We ran PBEsol on C6 Ge1 Si5 in P31m and found that its direction-averaged optical dielectric constant is 7.289, its mean long-wavelength refractive index is 2.700 and its ne − no is 0.064.
We ran PBE on a 2D form of 2H-WTe₂ (1 monolayer) and found that its electron affinity χ is 2.88 eV.
We ran HSE06@PBE on the (10-10) surface of wurtzite BeO in P63mc (9.3 Å film) and found that its electron affinity χ is 1.10 eV. In the lab, BeO (P63mc) shows an electron affinity of 1.5 eV.
When the (010) surface of Mo2GeSi3 in Amm2 (9.1 Å film) is calculated with PBEsol, the DOS within ~0.2 eV of EF is 0.473 states/eV per atom.
We ran HSE06@PBE on the (001) surface of stishovite (SiO2) in P42/mnm (12.1 Å film) and found that its calculated bandgap energy is 4.41 eV. When bulk SiO2 (P42/mnm) is measured, the optical gap is 8.75 eV (single crystal, 290 K, optical absorption threshold).
We ran PBE on Hf1 O8 Ti2 Zr1 in I4̄ and found that its cell volume per atom is 10.9 A^3/atom.
When Cl substituting for N (next to 2 Nb and 4 Ta) in Ta2NbN3 in Amm2 (1 in 15) is calculated with LAK, the DOS within ~0.4 eV of EF is 0.190 states/eV per atom.
We ran LDA on Mg1 Ni2 O4 in I4₁/a (remark: doubtful) and found that its DOS within ~0.4 eV of EF is 0.581 states/eV per atom, its spin polarization P close to the Fermi level is 72.46 % and its largest on-site spin moment is 0.709 Bohr magnetons.
When a 2D form of Pt1 S2 Se2 Sn1 in C2/m (N = 2 layers) is calculated with PBE+D3(BJ), the E_vac − E_VBM is 5.69 eV.
We ran PBE+D3(BJ) on a 2D form of ordered Ge₀.₅Si₀.₅P in Cm (N = 2 layers) and found that its mean nearest-neighbour distance is 2.306 Å, its distance between the outermost atomic planes is 11.16 Å and its avg. interlayer spacing is 6.322 Å.
We ran HSE06@PBE on the (1 0 0) facet of O3 Sn2 Zn1 in C2/m (film 4.4 angstroms in thickness) and found that its E_vac − E_VBM is 5.23 eV.
When the (100) surface of theta-Al2O3 in C2/m (17.4 Å film) is calculated with PBE+D4, the E_vac − E_VBM is 6.82 eV.